First-principles data

YRhGa (Pnma)
functional: DFT-r2SCAN
bulk modulus B_0: 118 GPa

Sr6Bi2PN (P2_1/c, no. 14)
functional: r²SCAN+rVV10
bulk modulus B_0: 40 GPa

YCu4In (F-43m, no. 216)
functional: DFT-r2SCAN
bulk modulus B_0: 116 GPa

LaCrSbO6 (Cc)
functional: r²SCAN+U
bulk modulus B_0: 143 GPa

NbIr5Al4 (P4/mmm, no. 123)
functional: DFT-r2SCAN
bulk modulus B_0: 259 GPa

Pd7Ga (Fm-3m, no. 225)
functional: DFT-r2SCAN
bulk modulus B_0: 183 GPa

Ca5(AsO4)3F (P-1)
functional: DFT-r2SCAN
bulk modulus B_0: 81 GPa

SmPO4 (P6422)
functional: DFT-r2SCAN
bulk modulus B_0: 111 GPa
experimental value: SmPO4 (P21/c): bulk modulus = 127 GPa (polycrystal)

V5Ru3 (Cmmm)
functional: DFT-r2SCAN
bulk modulus B_0: 237 GPa

Sr3In2Ga4 (C2/m, no. 12)
functional: DFT-r2SCAN
bulk modulus B_0: 42 GPa

Mn2Ni9Zn (P4/mmm, no. 123)
functional: DFT-r2SCAN
bulk modulus B_0: 190 GPa

TaNbAu2 (Cmm2, no. 35)
functional: DFT-r2SCAN
bulk modulus B_0: 178 GPa

ScTa2Ir9 (P4/mmm, no. 123)
functional: DFT-r2SCAN
bulk modulus B_0: 316 GPa

Ta2NbWCo2 (Fmm2, no. 42)
functional: DFT-r2SCAN
bulk modulus B_0: 249 GPa

C5H4N2O5Pb (P2_1/c, no. 14)
functional: r²SCAN+rVV10
bulk modulus B_0: 41 GPa

CsCN5 (P2_1/c, no. 14)
functional: DFT-r2SCAN
bulk modulus B_0: 20 GPa

BaZnOSe (P3m1, no. 156)
functional: DFT-r2SCAN
bulk modulus B_0: 57 GPa

AgAuSb (F-43m)
functional: DFT-r2SCAN
bulk modulus B_0: 89 GPa

MgZr4Pd (P4/mmm)
functional: DFT-r2SCAN
bulk modulus B_0: 83 GPa

CsSn2Br5 (I4/mcm, no. 140)
functional: r²SCAN+rVV10
bulk modulus B_0: 14 GPa

C2H10Cr2N2O7 (C2/c, no. 15)
functional: r²SCAN+U+rVV10
bulk modulus B_0: 30 GPa

sodium astatide (NaAt) (Fm-3m, no. 225)
functional: r²SCAN+rVV10
bulk modulus B_0: 17 GPa

potassium hexafluoroosmate(V) (KOsF6) (R-3, no. 148)
functional: DFT-r2SCAN
bulk modulus B_0: 20 GPa

Suzuki phase Li6MgBr8
functional: DFT-r2SCAN
bulk modulus B_0: 25 GPa

Zr2B (Cmcm, no. 63)
functional: DFT-r2SCAN
bulk modulus B_0: 122 GPa

boron trioxide (B2O3) (P2_12_12_1, no. 19)
functional: DFT-r2SCAN
bulk modulus B_0: 178 GPa
experimental value: B2O3 (amorphous): bulk modulus = 13 GPa (adiabatic)

C8HCsN4O2 (P-1, no. 2)
functional: r²SCAN+rVV10
bulk modulus B_0: 17 GPa

FeCoGa (I4mm, no. 107)
functional: DFT-r2SCAN
bulk modulus B_0: 158 GPa

MnPt3O8 (R-3m, no. 166)
functional: r²SCAN+rVV10
bulk modulus B_0: 89 GPa

SrMg12 (I4/mmm, no. 139)
functional: DFT-r2SCAN
bulk modulus B_0: 36 GPa

SrNi4GeP2 (P4/mmm)
functional: DFT-r2SCAN
bulk modulus B_0: 105 GPa

YPdAu (I4mm, no. 107)
functional: DFT-r2SCAN
bulk modulus B_0: 108 GPa